Simulation summary

When pyrochlore bismuth stannate (at 4.5 GPa) is calculated with SevenNet-0 (machine-learned potential), the volume is 13.7 Å³/atom.
We ran GGA-PBEsol on Hf2PbBaO6 in P4/mmm (biaxially strained by -0.8% in the (001) plane) and found that its volume is 13.9 Å³/atom.
In the lab, NaNbO3 (Pbcm) shows a volume of 11.89 Å³/atom (diffraction). When NaNbO3 (sodium niobate) in R3m is calculated with MACE-MPA-0+D3(BJ) (machine-learned potential), the volume is 12.9 Å³/atom.
As measured, GaSe (P63mc) has a volume of 24.41 Å³/atom (diffraction). We ran vdW-DF-C09 on δ-gallium selenide in P63mc and found that its volume is 24.8 Å³/atom.
In the lab, AuZr2 (I4/mmm) shows a volume of 20.52 Å³/atom (diffraction). When AuZr2 in I4/mmm is calculated with SevenNet-0 (machine-learned potential), the volume is 21.4 Å³/atom.
We ran GGA-PBEsol on InZnLu6C2 in P4/mmm and found that its volume is 20.8 Å³/atom.
When Ni15Co2Ho5Ge8 in Amm2 is calculated with GGA-PBE, the volume is 14.7 Å³/atom.
Experimentally, unstrained Bi3Se4 (R-3m) has a volume of 29.67 Å³/atom (diffraction). When Bi3Se4 in R-3m (-0.8% uniaxial strain along [11-20]) is calculated with GFN1-xTB (tight binding), the volume is 26.0 Å³/atom.
When ordered Sn0.5Ge0.25Si0.25 in P3m1 (biaxially strained by +1.5% in the (0001) plane) is calculated with PET-OMAD-S (machine-learned potential), the volume is 28.3 Å³/atom.
When GaBAs2 in R3m (at 6 GPa) is calculated with LDA, the volume is 16.9 Å³/atom.
Experimentally, ZrSiO4 (I41/amd) has a volume of 10.94 Å³/atom (diffraction). We ran optB86b-vdW on ZrSiO4 (zirconium silicate) in F-43m and found that its volume is 23.6 Å³/atom.
We ran MACE-MPA-0 (machine-learned potential) on Cr3VB3C in Amm2 (biaxially strained by -0.8% in the (001) plane) and found that its volume is 8.1 Å³/atom.
When Al2Cd4CuIr in R3m is calculated with GGA-PBE, the volume is 20.0 Å³/atom.
We ran MACE-MPA-0 (machine-learned potential) on Zn5MgO6 in P31m and found that its volume is 12.4 Å³/atom.
In the lab, CuO (C2/c) at ambient pressure shows a volume of 10.13 Å³/atom (diffraction). We ran r²SCAN on CuO (cupric oxide) in Fm-3m (at 12 GPa) and found that its volume is 8.7 Å³/atom.
When Ta2SrLi2Te7 in I4/mmm is calculated with GGA-PBEsol, the volume is 27.3 Å³/atom.